When SnC (P63mc) (+1.6% uniaxial strain along [11-20]) is calculated with TPSS, the electron effective mass is 0.06 mₑ.
We ran AM05 on V4WC4N (R-3m, No. 166) (using the Ti4WC4N cell parameters) and found that its near-Fermi-level density of states (DOS, window half-width ≈ 0.2 eV) is 0.594 states/eV per atom.
We ran DFT (PBEsol) on Ba2La2CuAgO8 (Amm2, No. 38) and found that its heat of formation is -2.2 eV per atom.
We ran DFT-LDA on ZrTi2VC4 (C2/m, No. 12) and found that its heat of formation is -0.8 eV per atom.
We ran revTPSS on perovskite SrVO3 and found that its computed VBM–CBM gap is 0.0 eV.
We ran mTASK on Ba2Ga2O5 (Ima2, No. 46) (using the Ba2In2O5 cell parameters) and found that its electron effective mass is 0.26 mₑ.
We ran DFT (r2SCAN) on NiRu (Pm-3m) and found that its heat of formation is 0.3 eV per atom.
When Co2ZrSi2 (I4/mmm, No. 139) is calculated with WC, the near-Fermi-level density of states (DOS, window half-width ≈ 0.2 eV) is 0.524 states/eV per atom.
We ran DFT (PBEsol) on AgIn4AlSe8 (P-42m) and found that its compression modulus is 30 GPa.
We ran mBEEF on NaLuRhSb (P-42m, No. 111) (remark: doubtful: it includes the strain energy of another functional's geometry) and found that its total-energy difference E − E(ordered F-43m) is 183.3 meV per atom.
We ran PET-OMAD-S (machine-learned potential) on Ag2Tl (Cmcm, No. 63) and found that its compression modulus is 69 GPa.
We ran GW (G₀W₀@r2SCAN) on GaAl2B2P5 (R3m, No. 160) (using the GaAl2B2As5 cell parameters) and found that its computed lowest direct bandgap is 1.623 eV and its optical transition energy (median) is 5.540 eV.
When TaNb3P4 (Cm, No. 8) is calculated with DFT (PBEsol), the heat of formation is -1.1 eV per atom.
When LaPdIn4Ga2 (P4/mmm, No. 123) is calculated with DFT (PBEsol), the near-Fermi-level density of states (DOS, window half-width ≈ 0.2 eV) is 0.292 states/eV per atom.
When Sn2P3O10 (Cm) is calculated with DFT (PBEsol), the heat of formation is -2.0 eV per atom.
When V4Se7S (P3m1, No. 156) (treated as non-magnetic) is calculated with MS-PBEl, the near-Fermi-level density of states (DOS, window half-width ≈ 0.4 eV) is 0.625 states/eV per atom.
We ran DFT (r2SCAN) on LaCo (P6_3/mmc, No. 194) ((0001) plane strained biaxially by +1%) and found that its near-Fermi-level density of states (DOS, window half-width ≈ 0.2 eV) is 0.604 states/eV per atom, its average band velocity magnitude at E_F is 4.273 10⁵ m/s, its degree of spin polarisation around E_F is 17.66 % and its maximum site-projected spin moment is 1.232 μB.
When NiCu2Sn4 (R-3m, No. 166) ((0001) plane strained biaxially by -3%) is calculated with DFT (PBEsol), the V/N is 19 Å^3/atom.
We ran MACE-MPA-0 (machine-learned potential) on Sc2Rh4ZnAl (P4/mmm, No. 123) and found that its minimum optical phonon frequency ω_min at the Γ point (imaginary modes negative) is 123.3 1/cm.
We ran MACE-MPA-0 (machine-learned potential) on SrAuCuGe2 (I-4m2, No. 119) and found that its V/N is 21 Å^3/atom.
We ran DFT (r2SCAN) on La3Ru2Pb3 (C2/m, No. 12) and found that its V/N is 27 Å^3/atom.
We ran DFT (r2SCAN) on 3R-silver indium oxide ((11-20) plane strained biaxially by -1%) and found that its strain energy is 2.695 meV per atom and its mean in-plane stress σ_∥ (positive = tensile) is -2.728 GPa.
We ran DFT (r2SCAN) on Ru2Co3Si10 (R-3m, No. 166) (at 10 GPa) and found that its V/N is 13 Å^3/atom.
When Ba2PbZr2O7 (I4/mmm, No. 139) (at 10 GPa) is calculated with DFT (PBEsol), the directionally averaged hole effective mass (harmonic mean) is 0.991 mₑ.
We ran MS-PBEl on Pt3Al4 (R-3m) and found that its heat of formation is -1.0 eV per atom.
When SnS (tin monosulfide) (P2_1/m, No. 11) is calculated with DFT-LDA, the compression modulus is 52 GPa. In experiments on SnS (Pnma), the bulk modulus is 38.68 GPa (polycrystal, 97% dense, ultrasonic speeds).
When NaLiCoS2 (Cm, No. 8) is calculated with evGW@r2SCAN, the computed VBM–CBM gap is 3.6 eV.
When ThRhAs (P-43m, No. 215) is calculated with MS2, the near-Fermi-level density of states (DOS, window half-width ≈ 0.4 eV) is 0.883 states/eV per atom and the total-energy difference E − E(ordered F-43m) is 562.9 meV per atom.
When CaIrO3-type magnesium metagermanate ((100) plane strained biaxially by +2%) is calculated with RS-DDH, the computed lowest direct bandgap is 5.200 eV and the optical transition energy (median) is 13.26 eV. When unstrained MgGeO3 (Pbca) is measured, the optical gap is 5.68 eV (polycrystal, 295 K, diffuse reflectance).
We ran TM on Co3NiAl2 (Cm, No. 8) and found that its magnetic moment is 0.5 μ_B/atom.
When MnSeTe (P3m1) is calculated with r2SCAN+rVV10, the V/N is 23 Å^3/atom.
We ran DFT (PBEsol) on Ca2AlTaO6 (Fm-3m) and found that its n(193 nm) is 2.199, its optical constant k at λ = 193 nm is 1.064, its mean long-wavelength refractive index is 2.105 and its Δn (n_e − n_o) is 0.000.